Calculated properties

At the SevenNet-l3i5 (machine-learned potential) level, VTiHf2N4(11-20) (space group R-3m, No. 166) (slab thickness = 6.2 Å) shows a surface energy of 2.25 J/m^2. According to DFT-HSE06, Sn2YMg (space group I4/mmm, No. 139) (remark: doubtful: it includes the strain energy of another functional's geometry) has a formation energy per atom of -0.47 eV/atom. At the DFT-HSE06 level, Ga substituting for Ti in TiS2 (space group I41/amd) (1 in 8) shows a calculated maximum bandgap in the neighbourhood of the Fermi energy of 0.416 eV and a calculated electronic gap between occupied and empty levels of 0.000 eV. When TiS2 (P-3m1) is measured, the band gap is 0.3 eV (give or take 0.1, an indirect gap, at an unstated temperature, by angle-resolved photoemission, on a nearly stoichiometric sample). According to HSE12s, V_In^{0} (site 1 of 4) in In9Y2Mg (space group P4/mmm, No. 123) (supercell size: 24 atoms) has a density of states within about 0.4 eV of the Fermi energy of 0.393 states/eV per atom.